NbTa2 (P-3m1) was studied in DFT (r2SCAN), where its elastic stiffness coefficient c13 equals 151.2 GPa, its elastic stiffness coefficient c33 equals 273.7 GPa, its elastic stiffness coefficient c44 equals 61.73 GPa, its free-carrier plasma energy averaged over all directions equals 6.843 eV, its Drude ħω_p (ab-plane component) equals 6.792 eV and its intraband plasma frequency ωp (E ∥ c) equals 6.946 eV.
Within DFT-PBEsol, rhombohedral ZnGeN2 (No. 166) (under biaxial strain of +2.4% in the (0001) plane) is found to have an elastic stiffness coefficient c13 of 80.71 GPa, an elastic stiffness coefficient c33 of 374.1 GPa, an elastic stiffness coefficient c44 of 43.41 GPa, an E_strained − E_unstrained of 15.95 meV/atom, a mean in-plane normal stress in the tension-positive convention of 11.41 GPa and a Hill-averaged Poisson ratio of 0.303.
Within DFT-PBEsol, hcp Y (P63/mmc) (at 1 GPa) is found to have an elastic stiffness coefficient c13 of 27.17 GPa, an elastic stiffness coefficient c33 of 88.05 GPa, an elastic stiffness coefficient c44 of 26.07 GPa, a Hill-averaged Poisson ratio of 0.251, a longitudinal acoustic velocity (polycrystalline average) of 4.083 km/s and a shear sound speed (polycrystalline) of 2.355 km/s. Experiment gives Y (P63/mmc) at ambient pressure a C33 of 76.9 GPa (295 K, measured values compiled by Hearmon), a Poisson's ratio of 0.243 (polycrystal, 295 K) and a transverse speed of sound of 2.4 km/s. Experiment gives Y (hcp, P63/mmc) at ambient pressure a C13 of 21 GPa (single crystal, 350 K) and a C44 of 24.31 GPa (single crystal, 300 K). Experiment gives Y (α, P63/mmc) at ambient pressure a longitudinal speed of sound of 4280 m/s, or 4.28 km/s.
Within DFT-PBEsol, α-GeTe (No. 160) is found to have an elastic stiffness coefficient c13 of 25.82 GPa, an elastic stiffness coefficient c33 of 56.64 GPa, an elastic stiffness coefficient c44 of 40.90 GPa, a Hill-averaged Poisson ratio of 0.198, a longitudinal acoustic velocity (polycrystalline average) of 3.733 km/s and a shear sound speed (polycrystalline) of 2.290 km/s. In experiments on it, the Poisson's ratio is 0.25 (rhombohedral, ceramic, 300 K, derived from ultrasonic sound velocities), the longitudinal speed of sound is 3.3 km/s (polycrystal, resonant ultrasound spectroscopy) and the transverse speed of sound is 1.959 km/s (rhombohedral, ceramic, 300 K, ultrasonic flaw detector).